First-principles data

Q: What does DFT-PBE give for Fe₃Li₂O₈Te in P6₃mc, hexagonal (under 3 GPa pressure)?
A: The lattice parameter a is 5.867 angstrom, the unit cell dimension c is 9.854 angstrom, the density is 4.941 g/cc, the mean nearest-neighbour distance is 1.938 angstrom, the minimum distance from O to its nearest neighbors is 1.832 angstrom and the longest O–X distance (X = first-shell neighbor) is 2.086 angstrom.

Q: What does rev-vdW-DF2 give for ordered PbS₀.₂₅Se₀.₂₅Te₀.₅ in Pm, monoclinic (remark: doubtful)?
A: The harmonic average of the effective mass of holes over crystal directions is 0.145 m₀.

Task: estimate the PET-OMAD-S+D3(BJ) (machine-learned potential) result for ordered Sr₀.₅Ca₀.₅O in P-6m2, hexagonal (uniaxial ε_[1-100] = +2%, ε⊥ = 0).
Answer: total energy per atom referenced to zero strain 3.355 meV/atom and stress along the uniaxial loading direction (positive for tension) 3.686 GPa

Task: estimate the GLLB-SC result for ordered BaZr₀.₅Ti₀.₅O₃ in Amm2, orthorhombic.
Answer: effective mass of electrons 0.99 m₀

Task: estimate the optB88-vdW result for ordered NbAs₀.₅P₀.₅ in Imm2, orthorhombic (remark: doubtful).
Answer: D(E) averaged from about 0.2 eV below to about 0.2 eV above EF 0.184 states/eV per atom and average vF 3.028 10⁵ m/s

Q: What does SevenNet-l3i5 (machine-learned potential) give for O₃SnZn in R32, rhombohedral (R32 phase prior to relaxation)?
A: The formation energy from the elements is -1.50 eV/atom.

Q: What does DFT-PBE give for Ge₂NbSi₂Ti in C2, monoclinic (biaxial ε∥ = +0.8%, (100) plane)?
A: The mean atomic volume is 15.6 Å3/atom.

Q: What does HSEsol give for ordered Mg₀.₆Zn₀.₄O in I4/mmm, tetragonal?
A: The calculated electronic band gap is 3.99 eV.

Task: estimate the MACE-MPA-0 (machine-learned potential) result for S₂SeSn₃ in P-3m1, trigonal.
Answer: mean atomic volume 26.0 Å3/atom

Task: estimate the DFT-PBEsol result for O₈RhSr₄Ta in C2/m, monoclinic (shear strain of +4.5% between the [100] and [010] directions).
Answer: mean nearest-neighbour distance 2.112 angstrom, minimum distance from Ta to its nearest neighbors 1.939 angstrom and longest Ta–X distance (X = first-shell neighbor) 1.993 angstrom

Task: estimate the revPBE result for ordered Si₁.₂₅Ge₁.₇₅P₄ in P1, triclinic.
Answer: effective mass of electrons 0.37 m₀

When unstrained Zr0.5Ti0.5O2 (zirconium titanate, Zr/Ti disordered, Pbcn) is measured, the highest zone-centre phonon is 790 cm⁻¹ (powder, Raman spectroscopy).
Task: estimate the rigid-ion Morse (force field) result for ordered Zr₀.₅Ti₀.₅O₂ in Cmmm, orthorhombic (+1.6% biaxial strain parallel to (100), zero out-of-plane strain) (remark: without LO-TO splitting).
Answer: maximum zone-center phonon frequency (no LO-TO splitting) 864 cm⁻¹

Task: estimate the DFT-r2SCAN result for ZnCdGaAl3O8 in R3m.
Answer: lattice parameter a 5.835 angstrom, unit cell dimension c 14.53 angstrom, density 5.307 g/cc and mean nearest-neighbour distance 1.941 angstrom

Q: What does DFT-PBE give for InN₄Sb₂Y in Pmm2, orthorhombic?
A: The density is 6.968 g/cc, the mean nearest-neighbour distance is 2.274 angstrom, the lattice parameter a is 4.833 angstrom, the b lattice parameter is 4.856 angstrom, the unit cell dimension c is 5.110 angstrom and the average nearest-neighbor distance at the 3-coordinate Sb site is 2.320 angstrom.

Q: What does DFT-PBEsol give for GeSi2 in P-3m1?
A: The mean atomic volume is 20.9 Å3/atom.

Q: What does MACE-MPA-0 (machine-learned potential) give for GeTiW in P-62m, hexagonal (+1% biaxial strain parallel to (11-20), zero out-of-plane strain)?
A: The total energy per atom referenced to zero strain is 4.108 meV/atom and the half-trace of the in-plane stress tensor (compression negative) is 4.050 GPa.

Measurements on Pt3Fe (disordered, Fm-3m) find a saturation moment per atom of 1 μB (disordered by plastic deformation, 24.9 at.% Fe).
Q: What does LAK give for L12 Pt3Fe in Pm-3m (remark: not the ground state)?
A: The magnetic moment per atom is 1.27 μ_B/atom.

Task: estimate the rev-vdW-DF2 result for ordered W₀.₂₅Mo₀.₇₅Se₀.₅Te₁.₅ in Cm, monoclinic (-1.5% strain applied along the [010] axis).
Answer: mean atomic volume 24.1 Å3/atom

Task: estimate the PET-OMat-S (machine-learned potential) result for WTiC2 in R-3m.
Answer: mean atomic volume 10.3 Å3/atom

Task: estimate the PET-OMat-S (machine-learned potential) result for K4PtPdC4 in P-3m1 (remark: without LO-TO splitting).
Answer: maximum zone-center phonon frequency (no LO-TO splitting) 1814 cm⁻¹

Task: estimate the DFT (LDA) result for ordered Ga₀.₅Al₀.₅P in P-4m2, tetragonal (biaxial ε∥ = +1%, (001) plane).
Answer: harmonic average of the effective mass of holes over crystal directions 0.279 m₀

Q: What does revPBE give for PW₂ in I4₁/amd, tetragonal (remark: doubtful: it includes the strain energy of another functional's geometry)?
A: The formation energy from the elements is 0.47 eV/atom.

Q: What does rev-vdW-DF2 give for ZnPbO2 in P4mm (+2% uniaxial strain along [100])?
A: The mean atomic volume is 16.4 Å3/atom.

Task: estimate the DFT-PBEsol result for Cd₃Mg₄O₇ in Imm2, orthorhombic.
Answer: mean atomic volume 13.6 Å3/atom